First-principles data

With r2SCAN+U, we obtain for Mg15Mo4O21 [P63/mcm] a theoretical electronic band gap of 3.38 eV. Calculations on orthorhombic Ta2In2O5 [Cmcm] with r2SCAN yield a theoretical electronic band gap of 0.00 eV. Measurements on GaTe (C2/m) find a band gap of 1.66 eV (298 K). With DD-RSH-CAM with spin-orbit coupling, we obtain for monoclinic gallium(II) telluride [C2/m] a theoretical electronic band gap of 2.08 eV. Calculations on CsPF6 [F-43m] with HSE06 yield a theoretical electronic band gap of 9.55 eV. Calculations on Cs5BiH2 [Cmmm] with HSE06 yield a theoretical electronic band gap of 0.95 eV. With r2SCAN+rVV10, we obtain for orthorhombic Co2La2S5 [Pnma] a theoretical electronic band gap of 0.92 eV. In experiments on FeS (hexagonal troilite, P-62c), the band gap is 0.04 eV. Calculations on monoclinic ferrous sulfide (FeS) [C2/c] with r2SCAN yield a theoretical electronic band gap of 0.29 eV. With GW (G0W0 from HSE06), we obtain for monoclinic WRb4S5 [P2_1/m] (start: HSE06) a theoretical electronic band gap of 2.49 eV.